compound	symmetry	system	functional	remark	result	measured
LiNbO2	P63/mmc	+2% biaxial strain in the (11-20) plane	PBEsol	-	lowest q = 0 optical phonon frequency ν_opt (minus sign if imaginary) 60.66 1/cm; mean electronic dielectric constant ε_∞ 8.530; orientationally averaged refractive index in the long-wavelength limit 2.921	-
TiSeS	P-3m1	-	PBE+D3(BJ)	-	elastic stiffness coefficient c33 62.05 GPa; elastic stiffness coefficient c44 22.13 GPa; Hill-averaged Poisson ratio 0.201	-
K2NaCl3	I4/mmm	-1% biaxial strain in the (001) plane	HSE06@PBE	-	computed energy gap 6.2 eV	-
W2MoSi6	C2/m	+1% biaxial strain in the (010) plane	PBEsol	-	computed energy gap 0.0 eV	-
CaAl2Si2-type BaCd2As2	-	-	PBEsol	-	cell volume per atom 27 Å^3/atom	-
LiBiO3	R-3c	-3% biaxial strain in the (0001) plane, other dimensions held	HSE06@PBE	-	computed energy gap 2.1 eV	unstrained LiBiO3 (Pccn): optical gap 1.7 eV (diffuse reflectance)
TiHf2NbO8	Pmmm	+2.4% biaxial strain in the (100) plane	PBEsol	-	distance from hafnium to the furthest atom in its first coordination sphere 2.103 angstrom; (100) out-of-plane strain -1.633 %	-
LiNbO3	P21/c	-2.25% uniaxial strain along [100]	PET-OMAD-S (machine-learned potential)	-	cell volume per atom 12 Å^3/atom	unstrained LiNbO3 (R3c): volume 10.61 Å³/atom (293 K, diffraction)
Si5C3	P-43m	-	PBEsol+D3	without LO-TO splitting	top zone-centre optical mode 672 1/cm	-
hcp Mg	-	-	r2SCAN+D3(BJ)	-	DOS within ~0.2 eV of E_F 0.380 states/eV per atom	-
In2Al4N5Sb	P3m1	-1% biaxial strain in the (0001) plane	r2SCAN+rVV10	-	DOS within ~0.4 eV of E_F 0.100 states/eV per atom	-
In2PSb	R3m	-	PBEsol	-	E_form -0.1 eV/atom	-
FePt2Ni4	R-3m	-1.6% biaxial strain in the (0001) plane	PBE	-	DOS within ~0.2 eV of E_F 1.332 states/eV per atom; spin polarisation of the electronic states near the Fermi level -71.81 %; largest on-site spin moment 2.867 μB; strain energy 8.819 meV per atom; average in-plane normal stress (+ tensile, − compressive) -7.309 GPa	-
HgPb3STe3	Pmm2	-	LDA	-	cell volume per atom 30 Å^3/atom	-
LaYB6C6	R3m	-	PBEsol	-	DOS within ~0.4 eV of E_F 0.200 states/eV per atom	-
ScCu2InO4	P2/m	-	LAK	doubtful: it includes the strain energy of another functional's geometry	E_form -2.1 eV/atom	-